DFT results

When V2MgO2F8 [No. 12] is calculated with HSE06+D3, the lattice constant a is 8.523 Å, the lattice constant b is 6.410 Å, the lattice constant c is 7.624 Å, the density is 2.770 g/cm³, the mean distance to the nearest neighbour is 1.750 Å and the β of the conventional cell is 116.8 °.

When IrNi5 [P-62m] (+0.75% biaxial strain in the (0001) plane) is calculated with PBEsol, the lattice constant a is 4.366 Å, the lattice constant c is 4.081 Å, the density is 11.97 g/cm³, the mean distance to the nearest neighbour is 2.504 Å, the shortest distance from Ni to its first shell of neighbours is 2.502 Å and the longest distance from Ni to its first shell of neighbours is 2.547 Å.

We ran PBEsol on ZrLi2Rb2S4 [No. 3] (C222 order with 100% unlike pairs) and found that its lattice constant a is 6.002 Å, its lattice constant b is 5.979 Å, its lattice constant c is 7.226 Å, its density is 2.845 g/cm³ and its mean distance to the nearest neighbour is 2.660 Å.

We ran r²SCAN on Sn2Ag5 [No. 2] (-0.8% biaxial strain in the (010) plane) and found that its lattice constant a is 5.088 Å, its lattice constant b is 5.190 Å, its lattice constant c is 5.391 Å, its density is 9.536 g/cm³, its mean distance to the nearest neighbour is 2.892 Å and its shortest distance from Ag to its first shell of neighbours is 2.846 Å.

We ran HSE06 on HgMgNa2F6 [No. 146] (R3 order with 100% unlike pairs) and found that its lattice constant a is 5.645 Å, its lattice constant c is 14.71 Å, its density is 4.725 g/cm³ and its mean distance to the nearest neighbour is 2.082 Å.

Experimentally, Mn3Ge (P63/mmc) has a = 5.36, c = 4.32 Å (hexagonal DO19). We ran PBEsol on Mn3Ge [No. 194] and found that its lattice constant a is 5.086 Å, its lattice constant c is 4.106 Å, its density is 8.574 g/cm³ and its mean distance to the nearest neighbour is 2.477 Å.

We ran r²SCAN on Rb2TeO2F4 [No. 87] and found that its lattice constant a is 5.910 Å, its lattice constant c is 9.748 Å, its density is 3.966 g/cm³ and its mean distance to the nearest neighbour is 2.130 Å.

We ran r²SCAN on BaCa2CuSi2O8 [P-3m1] and found that its lattice constant a is 5.445 Å, its lattice constant c is 6.783 Å, its density is 4.436 g/cm³ and its mean distance to the nearest neighbour is 1.824 Å.

In the lab, Cu2SiSe3 (Cc) shows a = 6.669, b = 11.797, c = 6.633 Å (single crystal, single-crystal X-ray diffraction, on the paper's own axes). In the lab, unstrained Cu2SiSe3 (β, monoclinic, Cc) shows a density of 5.15 g/cm³. When Cu2SiSe3 [No. 9] (+1.5% biaxial strain in the (100) plane) is calculated with r²SCAN, the lattice constant a is 6.633 Å, the lattice constant b is 11.91 Å, the lattice constant c is 6.780 Å, the density is 5.142 g/cm³, the mean distance to the nearest neighbour is 2.334 Å and the shortest distance from Se to its first shell of neighbours is 2.261 Å.

Measurements on TiMgO3 (LiNbO3-type, R3c) find a = 5.077, c = 13.716 Å (quenched from 21 GPa and 1600 °C, measured at ambient pressure, powder X-ray diffraction). Measurements on unstrained TiMgO3 (hexagonal, R-3) find a density of 3.85 g/cm³ (298 K). When LiNbO3-type TiMgO3 [No. 161] (-2% biaxial strain in the (0001) plane) is calculated with HSE06, the lattice constant a is 4.959 Å, the lattice constant c is 13.89 Å, the density is 4.047 g/cm³, the mean distance to the nearest neighbour is 1.867 Å, the shortest distance from O to its first shell of neighbours is 1.831 Å and the longest distance from O to its first shell of neighbours is 2.119 Å.

When W3Ta [No. 71] is calculated with r²SCAN, the lattice constant a is 3.200 Å, the lattice constant b is 4.519 Å, the lattice constant c is 9.065 Å, the density is 18.56 g/cm³, the mean distance to the nearest neighbour is 2.754 Å and the shortest distance from W to its first shell of neighbours is 2.749 Å.

When Zn4Ni2ScY5 [No. 12] is calculated with r²SCAN, the lattice constant a is 9.917 Å, the lattice constant b is 6.934 Å, the lattice constant c is 7.640 Å, the density is 5.801 g/cm³, the mean distance to the nearest neighbour is 2.911 Å and the β of the conventional cell is 108.9 °.

When BiAgSr2 [No. 123] (started as P4/mmm (form 1)) is calculated with r²SCAN, the lattice constant a is 4.040 Å, the lattice constant c is 8.001 Å, the density is 6.257 g/cm³, the mean distance to the nearest neighbour is 3.479 Å and the shortest distance from Bi to another atom is 3.504 Å.

When C10H14O4Pt (P-1) is measured, a = 5.724, b = 7.075, c = 7.942 Å (single crystal, 200 K, single-crystal X-ray diffraction, on the paper's own axes). When C10H14O4Pt [No. 2] (+0.5% biaxial strain in the (001) plane) is calculated with r2SCAN+rVV10, the lattice constant a is 5.730 Å, the lattice constant b is 6.814 Å, the lattice constant c is 7.885 Å, the density is 2.485 g/cm³, the mean distance to the nearest neighbour is 1.173 Å and the shortest distance from Pt to its first shell of neighbours is 1.985 Å.

When FeBiO3 (R3c) is measured, a = 5.582, c = 13.875 Å (ceramic, phase in multiphase sample milled 5 h and sintered at 850 °C, XRD Rietveld refinement) and the density is 8.33 g/cm³ (rhombohedral R3c, powder, X-ray density, XRD Rietveld). When rhombohedral FeBiO3 [No. 161] is calculated with HSE06, the lattice constant a is 5.577 Å, the lattice constant c is 13.98 Å, the density is 8.277 g/cm³, the mean distance to the nearest neighbour is 2.002 Å, the shortest distance from Fe to its first shell of neighbours is 1.944 Å and the longest distance from Fe to its first shell of neighbours is 2.130 Å.

When PbAt2 [No. 166] is calculated with r2SCAN+rVV10, the lattice constant a is 4.610 Å, the lattice constant c is 43.63 Å, the density is 7.780 g/cm³ and the mean distance to the nearest neighbour is 3.313 Å.

We ran r2SCAN+rVV10 on W3MoTe8 [No. 44] (+2% biaxial strain in the (010) plane) and found that its lattice constant a is 3.617 Å, its lattice constant b is 28.17 Å, its lattice constant c is 6.265 Å, its density is 8.679 g/cm³, its mean distance to the nearest neighbour is 2.739 Å and its shortest distance from W to its first shell of neighbours is 2.736 Å.

We ran r²SCAN on OsRu3Te4Se4 [No. 12] (-0.75% uniaxial strain along [100]) and found that its lattice constant a is 10.24 Å, its lattice constant b is 7.882 Å, its lattice constant c is 7.860 Å, its density is 8.714 g/cm³, its mean distance to the nearest neighbour is 2.538 Å and its shortest distance from Os to its first shell of neighbours is 2.502 Å.

Measurements on C6Al2Cl10N2S4 (P-1) find a = 7.202, b = 7.229, c = 11.284 Å (293 K, X-ray diffraction, on the paper's own axes). When C6Al2Cl10N2S4 [No. 2] (at 4.5 GPa) is calculated with HSE06+D3, the lattice constant a is 6.444 Å, the lattice constant b is 6.846 Å, the lattice constant c is 11.15 Å, the density is 2.420 g/cm³, the mean distance to the nearest neighbour is 1.746 Å and the shortest distance from Cl to its first shell of neighbours is 1.673 Å.

We ran r²SCAN on BiIn2Te [No. 166] and found that its lattice constant a is 4.378 Å, its lattice constant c is 21.98 Å, its density is 7.731 g/cm³ and its mean distance to the nearest neighbour is 3.114 Å.

We ran r²SCAN on SnRh [No. 62] (+1.2% biaxial strain in the (100) plane) and found that its lattice constant a is 5.768 Å, its lattice constant b is 3.952 Å, its lattice constant c is 6.686 Å, its density is 9.658 g/cm³, its mean distance to the nearest neighbour is 2.669 Å and its shortest distance from Rh to its first shell of neighbours is 2.669 Å.

When In5Al3Pd2Ce [No. 8] is calculated with PBEsol, the lattice constant a is 12.15 Å, the lattice constant b is 4.677 Å, the lattice constant c is 9.394 Å, the density is 7.392 g/cm³, the mean distance to the nearest neighbour is 2.677 Å and the β of the conventional cell is 122.0 °.

When VRaSeO6 [No. 149] (at 6 GPa) is calculated with r²SCAN, the lattice constant a is 5.014 Å, the lattice constant c is 5.658 Å, the density is 6.091 g/cm³, the mean distance to the nearest neighbour is 1.941 Å and the mean distance from the V site to its 6 nearest neighbours is 1.882 Å.

When Cd3HgTe4 [Fmm2] (+0.75% uniaxial strain along [110]) is calculated with HSE06, the lattice constant a is 9.279 Å, the lattice constant b is 9.344 Å, the lattice constant c is 13.08 Å, the density is 6.141 g/cm³, the mean distance to the nearest neighbour is 2.843 Å and the shortest distance from Cd to its first shell of neighbours is 2.842 Å.